Benchmark for Pr2O3 (P-3m1)

Lattice constant a
- calculated, PBEsol: 3.78 Å
- expt.: 3.85 Å (powder X-ray diffraction)

Lattice constant c
- calculated, PBEsol: 5.858 Å
- expt.: 6 Å (A-type (hexagonal La2O3 type))
- expt.: 6.008 Å (trigonal)

Band gap
- calculated, MS2: 0.27 eV
- calculated, LAK: 0.60 eV
- calculated, WC: 0.00 eV
- calculated, PBEsol: 0.00 eV
- calculated, LDA: 0.00 eV
- calculated, r²SCAN: 0.29 eV
- expt.: 3.8 eV (hexagonal)
- expt.: 3.9 eV (single crystal, optical absorption edge)
- expt.: 3.5 eV (optical spectra)

Formation energy
- calculated, MACE-MPA-0 (machine-learned potential): -3.459 eV/atom
- calculated, SevenNet-0 (machine-learned potential): -3.328 eV/atom
- calculated, SevenNet-l3i5 (machine-learned potential): -3.298 eV/atom
- calculated, PBEsol: -3.435 eV/atom
- calculated, LAK: -3.792 eV/atom
- calculated, r²SCAN: -3.788 eV/atom
- expt.: -1810 kJ/mol, or -3.751 eV/atom (formation enthalpy, powder, 298 K, solution calorimetry)
- expt.: -1823.4 kJ/mol, or -3.7797 eV/atom (formation enthalpy, hexagonal, 298 K)
- expt.: -1820 kJ/mol, or -3.78 eV/atom (formation enthalpy, A-type hexagonal, 298 K)

Density
- calculated, PBEsol: 7.554 g/cm³
- expt.: 7.07 g/cm³ (hexagonal, printed as relative density)